Computed values

| crystal | space group | case | measured | functional | theoretical band gap [eV] |
|---|---|---|---|---|---|
| Li1 Mo1 O1 P1 | Pmma | (100) in-plane biaxial strain of +2.4%, no out-of-plane cell relaxation | - | revTPSS | 0.00 |
| Ag1 Cu1 Sn1 Y1 | F-43m | in the YAgCuPb lattice | - | WC | 0.00 |
| N | R-3c | at 1 GPa | N2 (Pa-3): optical gap = 8.5 eV (film, 6 K, VUV absorption) | RS-DDH | 13.07 |
| Cd1 In8 | I4/mmm | - | - | LDA (VWN) | 0.00 |
| Fe1 La2 Sc1 Se6 | Fm-3m | under an applied pressure of 3 GPa | - | r2SCAN | 0.00 |
| Al3 Cu1 P2 S2 | P-4m2 | - | - | r2SCAN | 1.48 |
| F6 Mo1 | P-31m | under an applied pressure of 1.5 GPa | - | vdW-DF2 | 3.63 |
| C₆H₄Br₂O₂S | Pc | (001) in-plane biaxial strain of -2% | - | HSE06+D3(BJ) | 4.04 |
| In3Al3P5Sb | P3m1 | +1.5% biaxial strain in the (10-10) plane | - | r2SCAN | 0.00 |
| Ruddlesden-Popper Ba₂ZrO₄ | I4/mmm | +3% uniaxial strain parallel to [001] | - | HSEsol | 4.68 |
| Ag1 C2 Cu1 N2 O2 | P-1 | - | - | HSE06+D3(BJ) | 3.00 |
| Pb4SnSe3Te2 | I4mm | +1% biaxial strain in the (001) plane | - | HSE06 | 0.71 |